At the PBE level, Pb3S2Se [P-3m1, no. 164] (remark: without LO-TO splitting) shows a highest Γ-point phonon frequency of 220 1/cm.

At the PBE level, Cu2MgSnS4 [I-4] (+2% biaxial strain in the (001) plane) shows a strain energy per atom of 3.309 meV atom⁻¹ and a half-trace of the in-plane stress tensor (compression negative) of 1.288 GPa.

At the PBEsol level, thortveitite-type magnesium pyroarsenate (remark: doubtful) shows a lowest zone-center optical phonon frequency (negative if imaginary) of -95.81 1/cm.

At the PBE+U level, AgCu5Gd [R-3m, no. 166] shows a magnetization M of 1.06 Bohr magnetons per atom.

According to rev-vdW-DF2, a two-dimensional crystal of MoSeTaTe3 (+2% in-plane uniaxial strain perpendicular to the shortest lattice vector, other dimensions fixed) (remark: doubtful) has a work function Φ of 4.98 eV.

According to PBE, GeN2OSi [Cm, no. 8] ((001) biaxial strain, ε = -1.5%) has a maximum distance from Si to its first-shell neighbors of 1.745 Å and a strain component in the direction normal to (001) of 0.344 %.

At the r²SCAN level, HfTaC2 [P4/mmm] shows a volume of 11.7 Å3/atom.

According to PBEsol, AsBe2K2P [P-6m2, no. 187] (remark: without LO-TO splitting) has a highest Γ-point phonon frequency of 588 1/cm.

At the LDA level, Fe6Se5Te [R3, no. 146] (remark: doubtful: the gap is so narrow that the bands may be crossed or inverted) shows a calculated bandgap of 0.13 eV.

At the MACE-MPA-0 (machine-learned potential) level, tetragonal dimolybdenum boride ((001) biaxial strain, ε = +2%) shows a volume of 12.2 Å3/atom. Measurements on unstrained Mo2B (I4/mcm) find a volume of 12.15 Å³/atom (diffraction).

At the PBE level, CHfNZr [P4/mmm, no. 123] shows a lowest zone-center optical phonon frequency (negative if imaginary) of 187.7 1/cm.

According to PET-OMAD-S (machine-learned potential), CsSn2PCl6 [P4/mmm] has a formation enthalpy of -0.62 eV atom⁻¹.

According to vdW-DF-C09, TiTaAl4 [Amm2] has a DOS near EF (about ±0.2 eV) of 0.412 states/eV per atom.

According to PBE, C2Ge2PbSi3 [P3m1, no. 156] (remark: doubtful: it includes the strain energy of another functional's geometry) has a formation enthalpy of 0.23 eV atom⁻¹.

According to MACE-MPA-0 (machine-learned potential), SrZrO3 [Pnma] has a bulk elastic modulus of 148 GPa. Experimentally, it has a bulk modulus of 157 GPa (powder, quoted from McKnight et al. and Knight and Bull).

According to optB88-vdW, AuCuSn2 [P-3m1, no. 164] (+3% [0001] uniaxial strain, lateral dimensions fixed) (remark: doubtful) has a strain energy per atom of 7.421 meV atom⁻¹.

According to PET-MAD-S 1.6 (machine-learned potential), a two-dimensional crystal of ordered Hf0.5Zr0.5Se2 (uniaxial strain εxx = +3%, x ∥ shortest lattice vector) has a lowest zone-center optical phonon frequency (negative if imaginary) of 56.05 1/cm.

According to MACE-MPA-0 (machine-learned potential), CuGdLaO4 [I4mm, no. 107] ((001) biaxial strain, ε = +1.5%) has a volume of 14.1 Å3/atom.

At the PBE level, Al6Fe6Y [Immm, no. 71] shows a magnetization M of 0.77 Bohr magnetons per atom.

According to PET-OMat-S (machine-learned potential), CoFeMn2 [Fm-3m, no. 225] has a G_Hill of 96.41 GPa, an aggregate Young's modulus Y (VRH) of 237.4 GPa, a stiffness matrix element C11 of 233.5 GPa, a stiffness matrix element C12 of 104.0 GPa, a stiffness matrix element C44 of 125.9 GPa and a Poisson's ratio from the Hill-averaged bulk and shear moduli of 0.231.

At the r2SCAN+rVV10 level, ordered Si0.5Sn0.5 [I-4m2, no. 119] shows a DOS near EF (about ±0.2 eV) of 0.384 states/eV per atom and a Fermi velocity averaged over the Fermi surface of 12.83 10⁵ m/s.

At the PBE level, Sr2NbTiO6 [P4/mmm] (-1.6% uniaxial strain along [001]) shows a DOS near EF (about ±0.2 eV) of 0.207 states/eV per atom, a strain energy per atom of 3.272 meV atom⁻¹ and a uniaxial stress σ (positive in tension) of -4.978 GPa.

According to GFN1-xTB (tight binding), InN [P-6m2] (started as WC type) has a volume of 15.3 Å3/atom. When InN (P63mc) is measured, the volume is 15.39 Å³/atom (diffraction).

At the PBEsol level, ordered ZnSe0.5Te0.5 [P3m1, no. 156] shows a formation enthalpy of -0.50 eV atom⁻¹.